Relaxed structures from a DFT study of Cu on Nb's site in Nb2O5 (C2/c)

They can include metastable forms and reference structures, such as a clean host or a free molecule. Learned potentials proposed many of the starting structures, and made any amorphous part.

A periodic cell (CuNb47O120, charge -2, atomic moments summing to 1.9 μB), relaxed in r2SCAN with forces of up to 0.15 eV/Å left:
168
Lattice="-12.7944 0 -0.0595 -3.5454 7.3394 -10.813 -3.5454 -7.3394 -10.813" pbc="T T T"
O -17.417 -0.379 -21.001
O -7.378 0.468 -20.266
O -10.235 -0.374 -19.624
O -12.785 0.271 -19.099
O -15.626 -0.295 -18.744
O -11.761 -2.09 -18.257
O -18.158 0.365 -18.291
Nb -9.964 -1.164 -17.604
Nb -6.384 -1.164 -17.603
O -8.175 -0.452 -17.583
Nb -12.792 1.25 -17.558
Nb -16.363 1.266 -17.627
O -14.578 1.985 -17.592
O -17.382 -2.083 -16.975
O -17.381 2.808 -16.959
O -10.979 0.361 -16.914
O -7.098 -2.722 -16.419
O -13.487 -0.285 -16.374
O -7.107 2.154 -16.414
O -9.957 -2.178 -16.076
O -16.371 0.278 -16.085
O -9.947 2.711 -16.035
O -12.473 -2.836 -15.564
O -6.09 -0.368 -15.536
O -12.479 2.102 -15.525
O -8.873 -4.453 -14.908
Nb -10.657 -3.718 -14.901
Nb -7.095 -3.71 -14.89
O -15.3 -2.008 -14.929
Nb -17.074 -1.267 -14.927
O -8.897 0.457 -14.875
Nb -10.696 1.18 -14.858
Nb -7.114 1.171 -14.876
O -15.292 2.905 -14.893
Nb -17.083 3.621 -14.917
Nb -13.516 3.664 -14.854
Nb -13.502 -1.325 -14.849
O -5.297 -2.813 -14.216
O -11.702 -0.371 -14.231
O -5.303 2.073 -14.207
O -11.676 4.519 -14.216
O -14.19 -4.64 -13.751
O -7.827 -2.184 -13.719
O -14.231 0.255 -13.722
O -7.817 2.727 -13.712
O -14.181 5.17 -13.671
O -17.052 -5.171 -13.393
O -10.642 -2.756 -13.358
O -17.072 -0.288 -13.388
O -17.069 4.599 -13.376
O -10.664 2.159 -13.324
O -13.18 -2.129 -12.855
O -6.779 -4.537 -12.845
O -6.81 0.348 -12.83
O -13.185 2.794 -12.836
O -6.79 5.253 -12.826
Nb -11.358 -6.074 -12.197
Nb -7.79 -6.068 -12.164
O -9.573 -5.345 -12.203
Nb -4.981 -3.616 -12.163
O -16.001 -2.898 -12.221
Nb -11.48 -1.263 -12.185
Nb -7.871 -1.192 -12.183
O -9.644 -0.509 -12.21
Nb -5.004 1.248 -12.163
Nb -14.215 1.25 -12.198
O -16.008 1.97 -12.207
Nb -11.391 3.719 -12.166
Nb -7.814 3.711 -12.173
O -9.596 4.433 -12.175
Nb -4.988 6.147 -12.164
Nb -14.3 -3.847 -12.07
Nb -14.221 6.233 -12.138
O -12.348 -4.533 -11.53
O -6.017 -2.091 -11.511
O -12.418 0.345 -11.521
O -6.012 2.801 -11.512
O -12.401 5.248 -11.533
O -14.9 -5.236 -11.04
O -8.533 -2.738 -11.007
O -14.933 -0.291 -11.034
O -8.534 2.154 -11.023
O -14.94 4.614 -11.044
O -8.517 7.065 -11.015
O -11.337 -7.049 -10.662
O -4.975 -4.615 -10.637
O -11.372 -2.181 -10.62
O -4.987 0.266 -10.629
O -11.378 2.72 -10.637
O -4.974 5.166 -10.627
O -7.5 -5.26 -10.15
O -13.894 -2.828 -10.154
O -13.905 2.075 -10.158
O -7.513 -0.374 -10.142
O -7.505 4.528 -10.134
Nb -5.539 -6.213 -9.475
O -10.303 -4.46 -9.472
Nb -12.095 -3.757 -9.482
Nb -8.503 -3.762 -9.488
O -3.918 -2.006 -9.462
Nb -14.919 -1.293 -9.509
Nb -5.709 -1.291 -9.477
O -10.311 0.446 -9.483
Nb -12.098 1.166 -9.496
Nb -8.525 1.17 -9.486
O -3.919 2.899 -9.463
Nb -14.924 3.624 -9.52
Nb -5.706 3.627 -9.463
O -10.323 5.395 -9.513
Nb -12.164 6.125 -9.502
Nb -8.542 6.083 -9.478
Cu -14.828 -6.137 -9.355
O -13.09 -5.286 -8.838
O -6.723 -2.823 -8.817
O -13.12 -0.377 -8.842
O -6.722 2.073 -8.824
O -13.122 4.524 -8.838
O -2.816 -4.63 -8.332
O -9.24 -2.187 -8.31
O -2.846 0.266 -8.295
O -9.243 2.726 -8.337
O -2.857 5.165 -8.303
O -12.098 2.155 -7.961
O -5.673 -5.177 -7.936
O -12.099 -2.752 -7.948
O -5.699 -0.29 -7.949
O -5.688 4.597 -7.926
O -14.614 -2.094 -7.475
O -14.618 2.803 -7.469
O -8.224 -4.554 -7.427
O -8.215 0.354 -7.446
Nb -6.39 -3.684 -6.782
Nb -2.836 -3.675 -6.808
O -4.621 -2.923 -6.772
Nb -12.803 -1.204 -6.801
Nb -9.219 -1.207 -6.784
O -11.02 -0.483 -6.795
Nb -6.41 1.251 -6.779
Nb -2.834 1.254 -6.763
O -4.623 1.977 -6.777
Nb -12.811 3.715 -6.814
Nb -9.236 3.702 -6.795
O -11.021 4.428 -6.799
O -13.831 0.349 -6.152
O -7.43 -2.111 -6.122
O -7.43 2.796 -6.139
O -9.949 2.149 -5.651
O -9.967 -2.717 -5.594
O -3.564 -0.282 -5.599
O -12.804 -2.174 -5.255
O -12.809 2.721 -5.279
O -6.395 0.267 -5.246
O -2.533 -2.812 -4.711
O -8.917 -0.361 -4.731
O -2.528 2.077 -4.721
O -5.338 -1.993 -4.07
Nb -7.136 -1.274 -4.079
Nb -3.557 -1.272 -4.067
O -11.734 0.45 -4.112
Nb -13.52 1.176 -4.109
Nb -9.955 1.204 -4.086
O -1.744 -0.369 -3.394
O -8.122 2.072 -3.44
O -4.246 0.267 -2.883
O -7.097 -0.289 -2.545
O -9.618 0.368 -2.048
O -12.464 -0.444 -1.438
O -2.436 0.359 -0.68

A periodic cell (CuNb47O120, charge +2, atomic moments summing to 1.7 μB), relaxed in r2SCAN with forces of up to 0.16 eV/Å left:
168
Lattice="-12.7944 0 -0.0595 -3.5454 7.3394 -10.813 -3.5454 -7.3394 -10.813" pbc="T T T"
O -17.286 -0.135 -21.016
O -7.585 0.228 -20.155
O -10.251 -0.36 -19.638
O -12.765 0.315 -19.186
O -15.576 -0.303 -18.726
O -11.75 -2.06 -18.268
O -18.069 0.329 -18.159
Nb -9.92 -1.162 -17.584
Nb -6.341 -1.142 -17.553
O -8.147 -0.439 -17.56
Nb -12.742 1.3 -17.649
O -14.521 2.013 -17.593
Nb -16.29 1.224 -17.545
O -10.958 0.386 -16.955
O -17.337 2.795 -16.969
O -17.358 -2.096 -16.914
O -13.497 -0.259 -16.523
O -7.06 2.129 -16.469
O -7.09 -2.718 -16.393
O -9.932 2.76 -16.067
O -9.936 -2.15 -16.048
O -16.282 0.275 -15.988
O -12.465 -2.762 -15.565
O -12.455 2.097 -15.585
O -6.049 -0.374 -15.483
Nb -13.489 -1.195 -14.975
O -8.89 -4.414 -14.858
Nb -10.666 -3.674 -14.891
Nb -7.091 -3.7 -14.876
O -15.249 -1.99 -14.861
Nb -17.047 -1.275 -14.876
O -8.864 0.473 -14.887
Nb -10.635 1.225 -14.912
Nb -7.073 1.193 -14.9
O -15.271 2.915 -14.937
Nb -17.058 3.628 -14.942
Nb -13.479 3.622 -14.944
O -11.673 -0.331 -14.251
O -11.705 4.566 -14.254
O -5.272 -2.839 -14.159
O -5.277 2.084 -14.217
O -14.192 0.334 -13.787
O -14.241 5.172 -13.783
O -14.249 -4.621 -13.661
O -7.789 -2.147 -13.713
O -7.807 2.733 -13.745
O -17.076 -5.203 -13.362
O -10.665 -2.672 -13.364
O -10.665 2.198 -13.372
O -17.084 4.617 -13.409
O -17.048 -0.298 -13.337
O -13.182 -1.994 -12.935
O -13.186 2.843 -12.881
O -6.81 5.262 -12.875
O -6.81 -4.55 -12.804
O -6.762 0.384 -12.835
Nb -7.854 -6.109 -12.264
Nb -14.097 -3.453 -12.251
Nb -14.225 6.147 -12.268
Nb -11.42 -6.068 -12.238
O -9.666 -5.354 -12.183
Nb -4.983 -3.656 -12.153
Nb -7.745 -1.162 -12.187
Nb -11.297 -1.075 -12.237
O -9.539 -0.391 -12.168
Nb -14.195 1.291 -12.234
Nb -4.967 1.293 -12.163
O -15.978 2.018 -12.224
Nb -11.391 3.745 -12.198
Nb -7.82 3.709 -12.205
O -9.598 4.453 -12.21
Nb -5.029 6.153 -12.202
O -15.968 -3.028 -12.105
O -12.387 0.404 -11.572
O -12.595 -4.604 -11.498
O -5.99 -2.098 -11.502
O -6.002 2.828 -11.526
O -12.421 5.284 -11.529
O -14.899 -0.286 -11.08
O -8.541 -2.676 -11.027
O -8.527 2.189 -11.024
O -14.914 4.747 -10.977
O -8.543 7.072 -11.037
O -11.426 -2.158 -10.751
O -11.374 2.759 -10.666
O -11.498 -7.046 -10.641
O -4.96 -4.681 -10.615
O -4.969 0.308 -10.621
O -4.985 5.203 -10.649
O -16.021 -6.502 -10.183
O -13.953 -2.865 -10.193
O -13.899 2.126 -10.181
O -7.489 4.548 -10.159
O -7.617 -5.21 -10.128
O -7.485 -0.336 -10.126
Nb -6.005 -6.011 -9.516
O -10.312 -4.386 -9.523
Nb -12.085 -3.64 -9.513
O -3.908 -1.968 -9.464
Nb -14.929 -1.234 -9.521
Nb -5.686 -1.213 -9.454
O -10.316 0.483 -9.511
Nb -12.105 1.217 -9.504
Nb -8.532 1.204 -9.487
O -3.907 2.928 -9.487
Nb -5.704 3.643 -9.476
Nb -14.931 3.656 -9.492
O -10.274 5.328 -9.491
Nb -8.496 6.082 -9.496
Cu -14.477 -5.996 -9.351
Nb -8.595 -3.533 -9.428
Nb -12.033 6.046 -9.444
O -13.121 -0.345 -8.872
O -12.943 -5.23 -8.754
O -6.71 -2.778 -8.819
O -6.716 2.109 -8.81
O -13.108 4.562 -8.83
O -15.456 -4.674 -8.487
O -9.271 -2.071 -8.318
O -2.846 0.299 -8.316
O -9.238 2.741 -8.319
O -2.821 5.189 -8.274
O -12.046 -2.657 -7.989
O -12.091 2.184 -7.962
O -5.713 -5.18 -7.937
O -5.686 -0.259 -7.904
O -5.68 4.638 -7.947
O -8.194 -4.474 -7.455
O -14.59 -2.106 -7.504
O -14.609 2.827 -7.482
O -8.215 0.401 -7.428
Nb -2.77 -3.719 -6.861
Nb -6.388 -3.565 -6.774
O -4.564 -2.971 -6.838
Nb -12.826 -1.16 -6.808
O -11.034 -0.4 -6.786
Nb -6.411 1.3 -6.757
Nb -2.846 1.284 -6.771
O -4.623 2.022 -6.764
Nb -12.803 3.716 -6.774
Nb -9.23 3.748 -6.796
O -11.024 4.457 -6.792
Nb -9.262 -1.09 -6.728
O -13.844 0.378 -6.167
O -7.417 -2.04 -6.12
O -7.439 2.837 -6.104
O -9.942 -2.694 -5.644
O -3.568 -0.286 -5.646
O -9.964 2.227 -5.6
O -12.806 -2.15 -5.283
O -6.416 0.321 -5.216
O -12.798 2.725 -5.246
O -2.528 -2.834 -4.787
O -8.937 -0.314 -4.748
O -2.534 2.085 -4.726
O -5.352 -1.987 -4.107
Nb -3.54 -1.306 -4.138
Nb -7.12 -1.243 -4.08
O -11.752 0.462 -4.121
Nb -13.542 1.183 -4.107
Nb -9.992 1.23 -4.078
O -1.789 -0.366 -3.44
O -8.173 2.128 -3.378
O -4.319 0.28 -2.978
O -7.144 -0.269 -2.518
O -9.67 0.362 -2.085
O -12.476 -0.469 -1.473
O -2.513 0.371 -0.732

A periodic cell (CuNb47O120, charge +4, atomic moments summing to 1.7 μB), relaxed in r2SCAN with forces of up to 0.17 eV/Å left:
168
Lattice="-12.7944 0 -0.0595 -3.5454 7.3394 -10.813 -3.5454 -7.3394 -10.813" pbc="T T T"
O -17.44 -0.142 -20.911
O -10.219 -0.409 -19.607
O -12.724 0.302 -19.181
O -15.592 -0.275 -18.728
O -11.744 -2.066 -18.261
O -18.1 0.363 -18.157
O -8.16 -0.428 -17.663
O -14.501 2.048 -17.651
Nb -6.375 -1.169 -17.565
Nb -16.261 1.323 -17.623
Nb -12.712 1.278 -17.64
Nb -9.925 -1.211 -17.54
O -17.324 2.825 -16.974
O -17.354 -2.066 -16.947
O -10.957 0.361 -16.947
O -13.508 -0.247 -16.524
O -7.127 -2.708 -16.418
O -7.067 2.161 -16.444
O -9.921 2.742 -16.079
O -9.9 -2.153 -15.992
O -16.242 0.371 -16.026
O -12.453 -2.759 -15.561
O -12.443 2.095 -15.59
O -6.049 -0.352 -15.518
Nb -13.485 -1.185 -14.971
Nb -16.983 -1.108 -14.998
O -8.929 -4.452 -14.883
Nb -10.719 -3.682 -14.872
Nb -7.18 -3.731 -14.917
O -15.248 -1.968 -14.901
O -8.859 0.468 -14.893
Nb -10.629 1.229 -14.898
Nb -7.079 1.208 -14.891
O -15.254 2.912 -14.937
Nb -17.032 3.627 -14.927
Nb -13.461 3.626 -14.941
O -5.228 -2.791 -14.269
O -11.664 -0.337 -14.24
O -5.268 2.087 -14.216
O -11.7 4.569 -14.241
O -14.184 0.333 -13.79
O -14.245 5.181 -13.799
O -14.248 -4.629 -13.653
O -7.737 -2.183 -13.697
O -7.801 2.736 -13.731
O -17.065 -5.191 -13.368
O -17.044 -0.299 -13.367
O -10.656 2.208 -13.366
O -17.063 4.61 -13.388
O -10.67 -2.698 -13.338
O -13.183 -2.001 -12.934
O -13.18 2.847 -12.874
O -6.754 -4.525 -12.821
O -6.754 0.361 -12.83
O -6.791 5.269 -12.844
Nb -4.983 -3.449 -12.505
Nb -14.229 6.136 -12.276
Nb -11.391 -6.085 -12.211
Nb -7.798 -6.091 -12.211
Nb -14.084 -3.467 -12.247
Nb -7.762 -1.163 -12.175
Nb -11.31 -1.079 -12.234
O -9.538 -0.407 -12.183
Nb -14.194 1.295 -12.232
Nb -4.973 1.292 -12.157
O -15.977 2.007 -12.232
Nb -7.815 3.713 -12.192
Nb -11.393 3.756 -12.186
O -9.592 4.456 -12.184
Nb -4.994 6.135 -12.177
O -9.615 -5.377 -12.141
O -15.985 -3.021 -12.128
O -12.38 0.398 -11.571
O -12.562 -4.583 -11.515
O -5.952 -2.134 -11.486
O -5.991 2.826 -11.514
O -12.43 5.304 -11.509
O -14.894 -0.29 -11.087
O -8.513 -2.711 -11.03
O -8.512 2.178 -11.022
O -14.91 4.725 -10.993
O -8.473 7.086 -10.988
O -3.572 -5.479 -10.811
O -11.435 -2.155 -10.729
O -11.377 2.758 -10.665
O -11.532 -7.033 -10.62
O -4.676 -4.698 -10.637
O -4.961 0.291 -10.627
O -4.975 5.216 -10.606
O -13.966 -2.881 -10.194
O -13.896 2.116 -10.186
O -7.422 -5.189 -10.111
O -7.476 -0.364 -10.146
O -7.487 4.533 -10.137
O -3.645 -6.499 -9.876
O -10.304 -4.4 -9.522
Nb -12.082 -3.644 -9.537
Nb -14.916 -1.23 -9.526
O -10.304 0.477 -9.513
Nb -12.09 1.213 -9.499
Nb -8.512 1.19 -9.491
O -3.9 2.921 -9.479
Nb -14.92 3.641 -9.503
Nb -5.693 3.632 -9.456
O -10.301 5.321 -9.494
Nb -8.528 6.035 -9.483
Nb -5.929 -6.16 -9.443
Nb -8.567 -3.566 -9.427
O -3.889 -1.98 -9.449
Nb -5.664 -1.221 -9.441
Nb -12.056 6.062 -9.443
Cu -14.676 -6.068 -9.163
O -13.112 -0.35 -8.871
O -13.05 -5.251 -8.805
O -6.684 -2.79 -8.813
O -6.71 2.092 -8.811
O -13.119 4.571 -8.834
O -15.505 -4.653 -8.408
O -9.239 -2.105 -8.325
O -2.843 0.302 -8.317
O -9.237 2.732 -8.327
O -2.83 5.226 -8.314
O -5.639 -5.186 -7.956
O -12.072 -2.687 -7.997
O -12.097 2.187 -7.963
O -5.674 -0.259 -7.9
O -5.687 4.598 -7.907
O -8.154 -4.506 -7.469
O -14.59 -2.079 -7.487
O -14.616 2.842 -7.484
O -8.206 0.386 -7.431
Nb -6.392 -3.566 -6.775
Nb -2.792 -3.639 -6.781
O -4.571 -2.925 -6.818
Nb -12.819 -1.158 -6.805
O -11.021 -0.418 -6.806
Nb -6.407 1.296 -6.751
Nb -2.841 1.285 -6.776
O -4.618 2.018 -6.754
Nb -12.804 3.72 -6.776
Nb -9.237 3.718 -6.797
O -11.02 4.45 -6.798
Nb -9.251 -1.107 -6.739
O -13.837 0.383 -6.158
O -7.407 -2.055 -6.108
O -7.44 2.832 -6.104
O -9.929 -2.705 -5.649
O -3.558 -0.272 -5.616
O -9.959 2.219 -5.585
O -12.8 -2.148 -5.279
O -6.415 0.312 -5.212
O -12.808 2.732 -5.248
O -2.521 -2.825 -4.774
O -8.935 -0.326 -4.748
O -2.542 2.107 -4.715
O -5.339 -1.974 -4.075
Nb -3.532 -1.281 -4.103
Nb -7.109 -1.238 -4.07
O -11.75 0.457 -4.116
Nb -13.534 1.176 -4.112
Nb -9.983 1.207 -4.067
O -1.774 -0.362 -3.42
O -8.174 2.111 -3.36
O -4.285 0.294 -2.922
O -7.134 -0.27 -2.499
O -9.666 0.361 -2.053
O -12.465 -0.458 -1.455
O -2.42 0.41 -0.688

A periodic cell (CuNb47O120, charge -3, atomic moments summing to 1 μB), relaxed in r2SCAN with forces of up to 0.12 eV/Å left:
168
Lattice="-12.7944 0 -0.0595 -3.5454 7.3394 -10.813 -3.5454 -7.3394 -10.813" pbc="T T T"
O -7.482 0.393 -20.258
O -10.269 -0.383 -19.607
O -12.807 0.255 -19.095
O -15.634 -0.301 -18.748
O -11.764 -2.103 -18.256
O -18.178 0.379 -18.321
Nb -16.37 1.277 -17.651
Nb -9.967 -1.162 -17.611
Nb -6.378 -1.149 -17.622
O -8.179 -0.463 -17.58
Nb -12.795 1.248 -17.557
O -14.579 1.978 -17.56
O -17.386 -2.085 -16.988
O -17.386 2.814 -16.951
O -10.978 0.36 -16.923
O -7.097 -2.721 -16.43
O -13.481 -0.294 -16.378
O -7.113 2.159 -16.406
O -9.97 -2.183 -16.081
O -16.389 0.274 -16.102
O -9.952 2.712 -16.023
O -12.476 -2.846 -15.567
O -6.098 -0.368 -15.547
O -12.475 2.09 -15.525
O -8.867 -4.452 -14.914
Nb -10.648 -3.72 -14.904
Nb -7.089 -3.694 -14.895
O -15.304 -2.007 -14.942
Nb -17.072 -1.253 -14.943
Nb -13.5 -1.334 -14.854
O -8.894 0.451 -14.885
Nb -10.697 1.176 -14.867
Nb -7.117 1.17 -14.877
O -15.293 2.895 -14.887
Nb -17.084 3.623 -14.904
Nb -13.523 3.659 -14.855
O -5.295 -2.806 -14.22
O -11.7 -0.372 -14.249
O -5.3 2.071 -14.205
O -11.658 4.495 -14.226
O -14.174 -4.641 -13.753
O -7.827 -2.182 -13.722
O -14.236 0.247 -13.721
O -7.811 2.725 -13.707
O -14.159 5.146 -13.68
O -17.05 -5.165 -13.393
O -10.627 -2.758 -13.364
O -17.07 -0.288 -13.393
O -17.062 4.595 -13.357
O -10.646 2.134 -13.319
O -13.164 -2.108 -12.873
O -6.782 -4.536 -12.843
O -6.81 0.352 -12.829
O -13.171 2.771 -12.84
O -6.787 5.257 -12.81
Nb -11.36 -6.084 -12.199
Nb -7.799 -6.06 -12.163
O -9.582 -5.342 -12.218
Nb -4.987 -3.607 -12.16
O -16 -2.902 -12.205
Nb -11.491 -1.27 -12.193
Nb -7.888 -1.186 -12.184
O -9.639 -0.493 -12.235
Nb -14.213 1.242 -12.198
Nb -5.003 1.243 -12.167
O -16.007 1.962 -12.206
Nb -11.372 3.69 -12.173
Nb -7.804 3.711 -12.169
O -9.584 4.423 -12.176
Nb -4.98 6.152 -12.152
Nb -14.202 6.216 -12.128
Nb -14.315 -3.884 -12.042
O -12.368 5.21 -11.566
O -12.349 -4.538 -11.523
O -6.011 -2.083 -11.509
O -12.413 0.348 -11.521
O -6.01 2.795 -11.511
O -14.937 4.575 -11.062
O -14.914 -5.275 -11.047
O -8.532 -2.72 -11.003
O -14.923 -0.291 -11.021
O -8.532 2.152 -11.02
O -8.522 7.062 -11.018
O -11.324 -7.06 -10.664
O -4.993 -4.612 -10.637
O -11.348 -2.163 -10.625
O -4.988 0.27 -10.628
O -11.363 2.706 -10.63
O -4.974 5.154 -10.626
O -7.543 -5.256 -10.165
O -13.891 -2.832 -10.164
O -13.897 2.067 -10.155
O -13.817 6.869 -10.238
O -7.512 -0.369 -10.146
O -7.502 4.52 -10.132
Nb -5.57 -6.215 -9.482
O -10.298 -4.453 -9.473
Nb -12.097 -3.752 -9.47
Nb -8.511 -3.752 -9.482
O -3.919 -1.991 -9.461
Nb -14.915 -1.296 -9.496
Nb -5.711 -1.292 -9.479
O -10.303 0.438 -9.478
Nb -12.088 1.161 -9.495
Nb -8.524 1.169 -9.482
O -3.919 2.89 -9.461
Nb -14.923 3.612 -9.523
Nb -5.705 3.624 -9.463
O -10.309 5.362 -9.524
Nb -12.157 6.106 -9.504
Nb -8.547 6.08 -9.478
Cu -14.862 -6.176 -9.378
O -13.035 -5.252 -8.795
O -6.729 -2.815 -8.811
O -13.114 -0.374 -8.842
O -6.723 2.073 -8.823
O -13.114 4.498 -8.843
O -2.891 -4.527 -8.331
O -9.249 -2.169 -8.313
O -2.846 0.272 -8.297
O -9.244 2.724 -8.34
O -2.845 5.161 -8.313
O -5.701 -0.286 -7.953
O -12.092 2.146 -7.956
O -5.693 -5.172 -7.914
O -12.082 -2.722 -7.945
O -5.685 4.592 -7.925
O -14.601 -2.067 -7.47
O -14.615 2.796 -7.467
O -8.248 -4.549 -7.431
O -8.212 0.357 -7.445
Nb -6.373 -3.695 -6.783
Nb -2.836 -3.66 -6.8
Nb -12.791 -1.202 -6.792
Nb -9.211 -1.211 -6.775
O -11.012 -0.472 -6.778
Nb -6.408 1.245 -6.775
Nb -2.833 1.248 -6.757
O -4.621 1.975 -6.777
Nb -12.813 3.711 -6.817
Nb -9.237 3.697 -6.795
O -11.021 4.423 -6.808
O -4.638 -2.894 -6.73
O -7.441 -2.108 -6.118
O -13.825 0.357 -6.147
O -7.431 2.79 -6.143
O -9.95 2.143 -5.658
O -9.971 -2.726 -5.599
O -3.554 -0.282 -5.593
O -12.806 2.725 -5.278
O -12.797 -2.176 -5.246
O -6.389 0.26 -5.246
O -8.914 -0.363 -4.722
O -2.526 2.084 -4.718
O -2.524 -2.797 -4.65
O -5.338 -1.994 -4.055
Nb -7.141 -1.29 -4.081
Nb -3.561 -1.268 -4.052
O -11.735 0.453 -4.106
Nb -13.522 1.178 -4.106
Nb -9.956 1.209 -4.084
O -1.739 -0.362 -3.376
O -8.116 2.067 -3.444
O -4.25 0.27 -2.88
O -7.106 -0.3 -2.546
O -9.616 0.359 -2.051
O -12.45 -0.462 -1.431
O -2.45 0.357 -0.678

A periodic cell (CuNb47O120, charge -1, atomic moments summing to 1 μB), relaxed in r2SCAN with forces of up to 0.13 eV/Å left:
168
Lattice="-12.7944 0 -0.0595 -3.5454 7.3394 -10.813 -3.5454 -7.3394 -10.813" pbc="T T T"
O -17.389 -0.327 -21.041
O -7.76 -0.203 -19.981
O -10.336 -0.343 -19.584
O -12.836 0.323 -19.15
O -15.641 -0.289 -18.743
O -11.798 -2.088 -18.271
O -18.146 0.335 -18.155
Nb -6.39 -1.159 -17.578
Nb -9.971 -1.127 -17.636
Nb -16.346 1.24 -17.602
Nb -12.787 1.312 -17.628
O -14.573 2.024 -17.596
O -8.2 -0.466 -17.437
O -17.367 2.809 -16.974
O -17.378 -2.086 -16.946
O -11.006 0.387 -16.933
O -13.534 -0.252 -16.505
O -7.093 -2.739 -16.401
O -7.094 2.15 -16.443
O -10.013 -2.175 -16.105
O -9.933 2.732 -16.074
O -16.323 0.292 -16.033
O -12.503 -2.784 -15.575
O -12.48 2.122 -15.556
O -6.079 -0.374 -15.5
Nb -13.502 -1.215 -14.973
O -8.895 -4.424 -14.897
Nb -10.667 -3.673 -14.923
Nb -7.095 -3.725 -14.885
O -15.274 -1.984 -14.893
Nb -17.066 -1.256 -14.919
O -8.897 0.479 -14.865
Nb -10.681 1.219 -14.907
Nb -7.106 1.186 -14.894
O -15.282 2.908 -14.914
Nb -17.074 3.615 -14.947
Nb -13.513 3.672 -14.883
O -11.694 -0.344 -14.255
O -5.278 -2.821 -14.209
O -5.291 2.071 -14.221
O -11.672 4.537 -14.24
O -14.21 0.306 -13.772
O -14.235 -4.652 -13.654
O -7.807 -2.163 -13.727
O -7.809 2.73 -13.725
O -14.175 5.168 -13.69
O -17.057 -5.194 -13.374
O -10.665 -2.683 -13.381
O -17.057 -0.302 -13.361
O -10.666 2.179 -13.357
O -17.069 4.6 -13.415
O -13.185 -2.019 -12.94
O -13.179 2.808 -12.855
O -6.804 5.256 -12.862
O -6.782 -4.535 -12.834
O -6.778 0.369 -12.842
Nb -11.368 -6.093 -12.215
Nb -7.815 -6.088 -12.184
O -9.598 -5.326 -12.208
Nb -4.985 -3.62 -12.191
Nb -14.082 -3.491 -12.248
Nb -7.767 -1.187 -12.192
Nb -11.311 -1.127 -12.215
O -9.553 -0.417 -12.16
Nb -14.196 1.268 -12.22
Nb -4.979 1.27 -12.17
O -15.985 1.989 -12.219
Nb -11.383 3.724 -12.179
Nb -7.816 3.714 -12.185
O -9.595 4.444 -12.197
Nb -5 6.142 -12.208
O -15.94 -3.032 -12.125
Nb -14.222 6.208 -12.145
O -12.39 0.371 -11.565
O -12.546 -4.61 -11.504
O -5.974 -2.042 -11.539
O -6.023 2.793 -11.526
O -12.397 5.249 -11.546
O -14.896 -0.313 -11.071
O -8.494 -2.727 -11.037
O -8.543 2.168 -11.027
O -14.942 4.628 -11.03
O -8.531 7.067 -11.044
O -11.328 -7.03 -10.67
O -11.427 -2.198 -10.744
O -11.369 2.726 -10.651
O -4.993 5.105 -10.712
O -5.052 -4.524 -10.626
O -4.968 0.297 -10.627
O -13.946 -2.896 -10.189
O -13.898 2.075 -10.173
O -7.517 4.539 -10.152
O -7.493 -5.284 -10.13
O -7.49 -0.356 -10.139
O -3.617 -6.508 -9.984
Nb -5.599 -6.148 -9.512
O -10.292 -4.422 -9.526
Nb -12.096 -3.745 -9.491
Nb -8.494 -3.735 -9.509
O -3.908 -1.979 -9.471
Nb -14.916 -1.28 -9.519
Nb -5.695 -1.247 -9.472
O -10.315 0.443 -9.507
Nb -12.098 1.191 -9.496
Nb -8.534 1.182 -9.494
O -3.927 2.899 -9.466
Nb -14.935 3.624 -9.51
Nb -5.713 3.638 -9.479
O -10.339 5.42 -9.521
Nb -12.188 6.132 -9.51
Nb -8.549 6.096 -9.486
Cu -14.701 -6.067 -9.355
O -13.115 -0.373 -8.875
O -13.023 -5.267 -8.808
O -6.703 -2.803 -8.837
O -6.733 2.092 -8.819
O -13.113 4.525 -8.843
O -2.769 -4.601 -8.376
O -9.231 -2.173 -8.341
O -2.844 0.271 -8.32
O -9.266 2.713 -8.332
O -2.812 5.103 -8.248
O -5.647 -5.185 -7.958
O -12.074 -2.708 -7.992
O -12.086 2.155 -7.955
O -5.686 4.65 -7.966
O -5.687 -0.274 -7.932
O -8.189 -4.512 -7.471
O -14.595 -2.092 -7.502
O -8.213 0.36 -7.45
O -14.602 2.78 -7.472
Nb -2.802 -3.688 -6.839
Nb -6.375 -3.625 -6.802
O -4.599 -2.925 -6.803
Nb -12.804 -1.185 -6.816
Nb -9.232 -1.193 -6.809
O -11.018 -0.457 -6.817
Nb -2.844 1.25 -6.775
Nb -6.418 1.275 -6.777
O -4.627 1.993 -6.777
Nb -12.823 3.724 -6.809
Nb -9.254 3.717 -6.805
O -11.039 4.443 -6.797
O -13.833 0.351 -6.165
O -7.419 -2.085 -6.131
O -7.454 2.808 -6.131
O -9.956 -2.703 -5.623
O -3.567 -0.288 -5.627
O -9.975 2.196 -5.604
O -12.791 -2.174 -5.286
O -12.813 2.725 -5.272
O -6.404 0.287 -5.245
O -8.926 -0.344 -4.753
O -2.528 -2.809 -4.729
O -2.534 2.067 -4.726
O -5.345 -1.991 -4.089
Nb -7.127 -1.268 -4.095
Nb -3.55 -1.283 -4.095
O -11.737 0.46 -4.121
Nb -13.519 1.183 -4.115
Nb -9.948 1.189 -4.083
O -1.756 -0.37 -3.423
O -8.162 2.128 -3.429
O -4.263 0.278 -2.912
O -7.119 -0.267 -2.554
O -9.635 0.367 -2.063
O -12.464 -0.471 -1.487
O -2.448 0.355 -0.703
